Simulation summary

Within r2SCAN0, ZrPtSe4 [P2/m, #10] (applied [001]–[010] shear of +1.12%) is found to have a calculated smallest direct gap of 1.764 eV.

Within MACE-MPA-0 (machine-learned potential), rock salt InN [Fm-3m, #225] (+1.6% uniaxial deformation along [001], cell otherwise fixed) is found to have a minimum optical phonon frequency ω_min at the Γ point (imaginary modes negative) of 133.7 cm^-1.

MgB2TiO6 [R-3, #148] was studied in PBEsol, where its crystal density equals 3.469 g/cm³, its mean nearest-neighbour (NN) spacing equals 1.515 Å, its lattice constant a equals 4.657 Å, its lattice constant c equals 14.51 Å and its avg. NN distance at the Mg site (6 neighbors) equals 2.119 Å.

Within PBEsol, YbH2 [Pnma] (+2% uniaxial strain along [100], other dimensions held) (remark: 4f levels left out) is found to have a calculated smallest direct gap of 3.797 eV.

Within r2SCAN, ordered Cd0.25Zn0.75Se0.5Te0.5 [Pm, #6] (-2.4% (001) biaxial strain) is found to have a longest center-to-vertex distance in the Te coordination polyhedron of 2.790 Å and an out-of-plane strain ε_⊥ for the (001) orientation of 1.982 %.

Within GFN1-xTB (tight binding), In2Ga3AlN6 [Cm, #8] is found to have a minimum optical phonon frequency ω_min at the Γ point (imaginary modes negative) of 66.05 cm^-1.

SrAl2NbO6 [P-3m1] was studied in PBE, where its heat of formation equals -2.61 eV/atom.

ordered Al0.5In0.5 [P-6m2, #187] was studied in PBEsol, where its crystal density equals 5.518 g/cm³, its mean nearest-neighbour (NN) spacing equals 3.098 Å, its lattice constant a equals 3.098 Å, its lattice constant c equals 5.134 Å and its avg. NN distance at the In site (12 neighbors) equals 3.113 Å.

Ir2Cu3Al3 [P-6m2, #187] (external pressure of 4 GPa) was studied in PBE, where its ΔV/V equals -2.452 %.

ordered Sn0.5Ge0.5 [F-43m, #216] (external pressure of 1.5 GPa) was studied in PBE (remark: without LO-TO splitting), where its highest Γ-point phonon frequency equals 227 cm^-1.

Within SevenNet-l3i5 (machine-learned potential), Li2S [P63/mmc] is found to have a G_VRH of 11.45 GPa, a Young's modulus (Voigt–Reuss–Hill average) of 31.41 GPa, a ν_H of 0.371, a longitudinal acoustic velocity (polycrystalline average) of 5.612 km s⁻¹, a transverse sound velocity v_t of the polycrystalline aggregate of 2.539 km s⁻¹ and a θ_D from elastic constants of 351.1 K.

Within SCAN, LaBiAl2O6 [I-42m] (+2.4% biaxial strain in the (001) plane) is found to have a calculated E_g of 2.74 eV.

Within PBEsol+D3, zinc-blende CdTe [F-43m] (+0.75% biaxial strain in the (001) plane) is found to have a minimum optical phonon frequency ω_min at the Γ point (imaginary modes negative) of 147.3 cm^-1.

ReSnS2Te2 [Imm2, #44] (+1% (100) biaxial strain) was studied in r2SCAN, where its lattice constant a equals 6.897 Å, its cell length b equals 8.573 Å, its lattice constant c equals 11.55 Å, its crystal density equals 6.071 g/cm³, its mean nearest-neighbour (NN) spacing equals 2.537 Å and its distance from tellurium to the closest atom in its first coordination shell equals 2.762 Å.

CaMgGeSe3 [P-6, #174] was studied in PET-OMat-S (machine-learned potential), where its G_VRH equals 15.27 GPa, its Young's modulus (Voigt–Reuss–Hill average) equals 40.73 GPa, its single-crystal elastic constant C11 equals 67.08 GPa, its single-crystal elastic constant C12 equals 46.06 GPa, its single-crystal elastic constant C13 equals 11.87 GPa and its single-crystal elastic constant C33 equals 94.72 GPa.

RuCuAl [F-43m, #216] (+1.5% (111) biaxial strain) was studied in RPBE, where its V/N equals 15.6 Å^3/atom.

Within PBE, Li4C2PN3 [Amm2, #38] (+2.4% strain applied along the [001] axis) is found to have a calculated smallest direct gap of 2.350 eV.

TaNb2Bi3 [Cm, #8] was studied in PET-OMat-S+D3(BJ) (machine-learned potential), where its heat of formation equals 0.41 eV/atom.

Within MACE-MPA-0 (machine-learned potential), CdSc2O4 [Fd-3m, #227] (remark: without LO-TO splitting) is found to have a highest Γ-point phonon frequency of 601 cm^-1.

omega-phase Ti was studied in PBEsol (remark: without LO-TO splitting), where its highest Γ-point phonon frequency equals 225 cm^-1.

CuHFCl [R3m, #160] (+2% (0001) biaxial strain) was studied in PBE+D3(BJ), where its calculated smallest direct gap equals 1.055 eV.

ordered W1.5Mo0.5IrCu [Pm, #6] ((010) biaxial strain, ε_∥ = +3%, ε_⊥ = 0) was studied in r2SCAN, where its calculated E_g equals 0.00 eV.

Within PBEsol, NbVO4 [I41md, #109] (-4.5% strain applied along the [001] axis) is found to have a magnetization M of 0.29 Bohr magnetons per atom.

A two-dimensional structure of SnS (with the lattice vectors of SnSe) was studied in r2SCAN, where its ionization potential (IP) equals 5.18 eV.

Within PBEsol, ordered Sc0.5Al0.5N [P4/mmm, #123] is found to have a bulk modulus K of 227 GPa.

Within SevenNet-0 (machine-learned potential), Ag2In4Sn [I4mm, #107] (+0.8% (100) biaxial strain) is found to have a V/N of 24.5 Å^3/atom.

FeAl2O4 [Fd-3m, #227] (+2.25% (001) biaxial strain) was studied in PBEsol, where its magnetization M equals 0.00 Bohr magnetons per atom.

InAl2N3 [Cm, #8] was studied in PBE, where its electron effective mass equals 0.21 m_e.

Within rVV10, L12 Cu3Ag [Pm-3m] (-2% biaxial strain in the (001) plane) is found to have an average DOS within approximately ±0.2 eV of the Fermi level of 0.277 states/eV per atom.

Experiment gives KCl (Fm-3m) at ambient pressure a volume of 31.15 Å³/atom (diffraction). Within PW91, rock salt KCl [Fm-3m, #225] (external pressure of 8 GPa) is found to have a V/N of 24.8 Å^3/atom.

As measured, unstrained KLiTe (P4/nmm) has a = 4.839 Å (Guinier X-ray powder diffraction). Within PBEsol, KLiTe [P4/nmm, #129] (-1.5% (001) biaxial strain) is found to have a lattice constant a of 4.706 Å, a lattice constant c of 7.760 Å, a crystal density of 3.355 g/cm³, a mean nearest-neighbour (NN) spacing of 3.046 Å, a distance from lithium to the closest atom in its first coordination shell of 2.821 Å and a longest center-to-vertex distance in the Li coordination polyhedron of 2.821 Å.

Hf2SiN4 [Imma, #74] was studied in PBEsol, where its calculated smallest direct gap equals 1.293 eV.